PBEsol gives In7As6Sb [I-4m2] an average volume per atom of 29.1 Å3/atom.
In experiments on unstrained Y2Si2O7 (C2/m), the volume is 12.92 Å³/atom (280 K, diffraction). SevenNet-l3i5 (machine-learned potential) gives β-Y2Si2O7 [C2/m] (-3% biaxial strain in the (100) plane) an average volume per atom of 13.0 Å3/atom.
PET-MAD-S 1.6 (machine-learned potential) predicts that ordered Ba0.5Sr0.5FCl [Imma] (+1.5% uniaxial strain parallel to [001]) has an average volume per atom of 21.9 Å3/atom.
PBEsol predicts that chalcopyrite BeSnAs2 [I-42d] has an average volume per atom of 21.9 Å3/atom.
GFN1-xTB (tight binding) gives ordered In0.5Al0.5P0.5As0.5 [P3m1] (under biaxial strain of -2.4% in the (0001) plane) an average volume per atom of 22.8 Å3/atom.
PBE gives Au2TiMoO6 [P4/mmm] an average volume per atom of 12.1 Å3/atom.
SevenNet-l3i5 (machine-learned potential) predicts that YScGaN3 [P3m1] has an average volume per atom of 12.1 Å3/atom.
In the lab, Ba2SiO4 (Pnma) at ambient pressure shows a volume of 15.84 Å³/atom (diffraction). r2SCAN+D3(BJ) gives barium orthosilicate [Pnma] (at p = 6 GPa) an average volume per atom of 14.8 Å3/atom.